DFT results

crystal  space group  system  method  remark  result  experiment
TiAs  P63/mmc  at 7.5 GPa  HSE06  -  density of states within about 0.2 eV of the Fermi level 0.287 states/eV per atom  -
1T-TaSe2  -  +1.6% strain along the [11-20] axis, no transverse cell relaxation  rev-vdW-DF2  -  density of states within about 0.2 eV of the Fermi level 0.558 states/eV per atom; mean Fermi velocity 4.897 10⁵ m/s; energy relative to the unstrained cell 2.555 meV/atom; uniaxial stress, positive in tension 2.093 GPa  -
LaSeCl  No. 59  -  rVV10  -  hole mass (harmonic mean over directions) 0.686 m_e  -
Nb5Ti2  No. 166  -  HSE06  -  formation energy 0.0 eV/atom  -
Zn2MgSe3  No. 156  -  PBEsol  -  static dielectric constant 9  -
ZnPbS2  No. 31  -  PBEsol  -  volume 24 Å³/atom  -
6H-SiC  P63mc  +1.6% biaxial strain in the (0001) plane  PET-OMat-S (machine-learned potential)  -  volume 11 Å³/atom  unstrained SiC (6-layer polytype, P63mc): volume = 10.36 Å³/atom (diffraction)
CrTa  No. 221  -  r²SCAN  -  density 13.22 g/cm³; mean distance to the nearest neighbour 2.669 Å; lattice constant a 3.082 Å; mean distance from the Cr site to its 8 nearest neighbours 2.669 Å  -
Cu2MgGeSe3Te  No. 8  -  PBEsol  -  lowest optical phonon at the zone centre (negative if imaginary) 47.86 cm⁻¹  -
Ag3LiCs2F6  No. 5  -  PBEsol  -  formation energy -1.8 eV/atom  -
Na2Pb2S3  C2/m  -  LDA  -  volume 27 Å³/atom  -
LiCa2SrN  No. 123  -  LDA  -  resistivity times mean free path, ρλ (along c) 16.90 10⁻¹⁶ Ω m²  -
Ca4Cl5F3  No. 6  -  r²SCAN  -  highest zone-centre vibration of the computed cell 360.1 cm⁻¹  -
CuRhTiSi2  No. 119  same cell size and shape as ZrRhCuSi2  revTPSS  -  density of states within about 0.2 eV of the Fermi level 0.549 states/eV per atom  -
InAl2N3  I-4m2  +1% biaxial strain in the (001) plane  HSE06  -  calculated smallest direct gap 2.925 eV  -
Li3Nb2BiO9  P-3m1  -  MACE-MPA-0 (machine-learned potential)  -  formation energy -2.0 eV/atom  -
Mg4LaCa  No. 71  -  PET-OMat-S (machine-learned potential)  -  shear modulus (Hill average) 13.82 GPa; Young's modulus (Hill average) 35.41 GPa; Poisson's ratio (Hill average) 0.281; longitudinal speed of sound in a polycrystal 4.157 km/s; transverse speed of sound in a polycrystal 2.293 km/s; elastic Debye temperature 247.4 K  -
Sc2InGaN4  Pm  -  HSE06  -  density 4.981 g/cm³; mean distance to the nearest neighbour 2.032 Å; lattice constant a 5.320 Å; lattice constant b 3.447 Å; lattice constant c 6.006 Å; β of the conventional cell 90.07 °  -
L12 AgPd3  -  (001) in-plane biaxial strain of -0.75%  LAK  doubtful  mean Fermi velocity 3.107 10⁵ m/s  -
Sc3Zn2Ga  P-3m1  +0.8% biaxial strain in the (0001) plane  HSEsol+SOC  -  calculated band gap 0.0 eV  -
YRu6P4  P-6m2  -  MS-B86bl  -  formation energy -0.8 eV/atom  -
In3PAs2  No. 156  -  PBEsol  -  volume 27 Å³/atom  -
GaInSr  No. 156  -  PBEsol  -  bulk modulus 27 GPa  -
LiScTe2  No. 160  -  HSE06  -  volume 29 Å³/atom  -
Zr4CuGaC2  P-6m2  -  SevenNet-0 (machine-learned potential)  -  volume 17 Å³/atom  -
D022 Al3V  -  (110) in-plane biaxial strain of -0.5%  PBEsol  -  volume 14 Å³/atom  -
Ti3VC2Si2  No. 25  -  HISS  -  calculated band gap 0.0 eV  -
MoTa8W3  No. 71  -  AM05  doubtful: it includes the strain energy of another functional's geometry  formation energy -0.1 eV/atom  -
ScSeF  No. 12  -  r²SCAN+D3(BJ)  -  mean distance from the Sc site to its first shell of neighbours 2.166 Å  -
SnCuF6  No. 2  -3% [010] uniaxial strain  PBEsol  -  volume 13 Å³/atom  unstrained SnCuF6 (P-1): volume = 13.44 Å³/atom (diffraction)
SnAg5  No. 189  -  PBEsol  -  lowest optical phonon at the zone centre (negative if imaginary) 67.55 cm⁻¹  -
AuPtW  No. 107  -  MACE-MPA-0 (machine-learned potential)  -  shear modulus (Hill average) 65.30 GPa; Young's modulus (Hill average) 177.4 GPa; elastic constant C11 318.1 GPa; elastic constant C12 158.5 GPa; elastic constant C13 167.8 GPa; elastic constant C33 258.4 GPa  -